compound; symmetry; system; functional; calculated smallest direct gap [eV]; measured
B-Ta2O5; C2/c; +1.5% biaxial strain in the (001) plane, other dimensions held; GW (G₀W₀@r2SCAN); 4.705; unstrained Ta2O5 (Amm2): band gap = 4.0 eV (powder, diffuse reflectance)